DFT results

GW (G0W0@PBE) run on BeLa2P2Te (space group P-6m2, No. 187) finished: calculated minimum vertical band gap = 2.658 eV
PBEsol+D3(BJ) run on CuAgAl2Se4 (space group I-4, No. 82) finished: calculated minimum vertical band gap = 0.875 eV
SCAN run on Cs2ZnS2O6 (space group R-3m, No. 166) finished: calculated minimum vertical band gap = 4.924 eV
HSE06@PBE run on rutile-type ZrO2 (space group P42/mnm) finished: calculated minimum vertical band gap = 5.683 eV [measured: ZrO2 (monoclinic, P21/c): smallest direct gap = 5.3 eV (electron energy loss spectroscopy)]
RPBE run on cubic BZO (space group Pm-3m, No. 221), +1% uniaxial strain along [111] finished: calculated minimum vertical band gap = 3.335 eV [measured: unstrained BaZrO3 (cubic perovskite, Pm-3m): smallest direct gap = 4.89 eV (UV-visible transmittance)]
PBEsol+D3(BJ) run on magnesium sulphide (space group P3m1, No. 156), -1% biaxial strain in the (0001) plane finished: calculated minimum vertical band gap = 3.450 eV
HSE03 run on Th2N2Te (space group I4/mmm, No. 139) finished: calculated minimum vertical band gap = 2.207 eV
DFT-r2SCAN run on indium(III) bromide (space group R-3c, No. 167) finished: calculated minimum vertical band gap = 1.542 eV
DFT-HSE06 run on fluorite cerium(IV) oxide, -2% uniaxial strain along [110] finished: calculated minimum vertical band gap = 3.589 eV [measured: unstrained CeO2 (fluorite, Fm-3m): smallest direct gap = 3.37 eV (powder, diffuse reflectance)]
HSEsol run on Ga4P3As (space group Amm2), at 1.5 GPa finished: calculated minimum vertical band gap = 2.011 eV
HSE06@PBE run on ZrSnS3Se (space group P3m1) finished: calculated minimum vertical band gap = 2.199 eV
DFT-PBEsol run on GaAl5P3As3 (space group P3m1, No. 156) finished: calculated minimum vertical band gap = 1.385 eV
HSE06+D3(BJ)-ATM run on MgZnO2 (space group Cm, No. 8), -1% biaxial strain in the (100) plane finished: calculated minimum vertical band gap = 3.794 eV [measured: MgZnO2 (alloy, P63mc): band gap = 4.5 eV (film)]
GW (G0W0@PBE) run on YAl3O6 (space group R3, No. 146) finished: calculated minimum vertical band gap = 7.290 eV
DFT-PBE run on zinc-blende gallium(III) phosphide (space group F-43m, No. 216) finished: calculated minimum vertical band gap = 1.563 eV [measured: smallest direct gap = 2.8 eV]
HSE06@PBE run on hieratite (potassium silicofluoride), -0.8% uniaxial strain along [001] finished: calculated minimum vertical band gap = 9.462 eV [measured: unstrained K2SiF6 (Fm-3m): optical gap = 9.6 eV (powder, 7.3 K, exciton peak in synchrotron VUV luminescence excitation spectrum)]
GW (G0W0@LDA) run on LiNaO (space group P4/nmm, No. 129), -2.4% biaxial strain in the (001) plane finished: calculated minimum vertical band gap = 6.167 eV
HSE06@PBE run on TaMo2ReS8 (space group Pmm2, No. 25), +2% biaxial strain in the (010) plane, other dimensions held finished: calculated minimum vertical band gap = 1.892 eV
DFT-PBE run on 3C-SiC (space group F-43m), +1% biaxial strain in the (111) plane finished: calculated minimum vertical band gap = 4.451 eV [measured: unstrained SiC (3C, F-43m): smallest direct gap = 6.0 eV (298 K)]
HSE06@PBE run on CdZnSeTe (space group R3m, No. 160) finished: calculated minimum vertical band gap = 1.378 eV
DFT-PBE run on β-silicon nitride, +1.5% uniaxial strain along [0001] finished: calculated minimum vertical band gap = 4.231 eV [measured: unstrained Si3N4 (Fd-3m): band gap = 4.85 eV (powder, soft X-ray emission and absorption)]
RPBE+D3 run on Na2Zn2CSe (space group P4mm), +1.2% uniaxial strain along [001] finished: calculated minimum vertical band gap = 0.742 eV
GW (G0W0@PBE) run on Sc2GeSiO7 (space group Cm, No. 8) finished: calculated minimum vertical band gap = 7.129 eV
PBE0 run on Ga3AlAs4 (space group P3m1), +3.6% uniaxial strain along [0001] finished: calculated minimum vertical band gap = 1.734 eV [measured: Ga0.75Al0.25As (alloy, F-43m): band gap = 1.81 eV (film, 300 K, direct, reflectivity)]
GLLB-SC run on tin(II) selenide, 2D form, +0.75% biaxial strain in its plane finished: calculated minimum vertical band gap = 1.811 eV
HSE06@PBE run on Ba2HfZrO6 (space group P4/mmm, No. 123) finished: calculated minimum vertical band gap = 5.384 eV
rSCAN run on strontianite (strontium carbonate) (space group Pnma, No. 62) finished: calculated minimum vertical band gap = 5.004 eV
HSE06@PBE run on lanthanum lutetium oxide (space group P3m1, No. 156), +2% biaxial strain in the (0001) plane finished: calculated minimum vertical band gap = 6.192 eV [measured: unstrained LaLuO3 (perovskite, Pnma): optical gap = 5.6 eV]
HSE06@PBE run on Zr3Si3N8 (space group P-6, No. 174) finished: calculated minimum vertical band gap = 3.344 eV
HSE06@PBE run on Cd2HgZnS4 (space group P3m1), -2% uniaxial strain along [11-20] finished: calculated minimum vertical band gap = 1.568 eV
PW91 run on MoSeTe (space group R3m, No. 160), +4.5% shear strain between [1-100] and [0001] finished: calculated minimum vertical band gap = 1.299 eV
HSE06@PBE run on MgCd3S2Se2 (space group Amm2, No. 38) finished: calculated minimum vertical band gap = 2.050 eV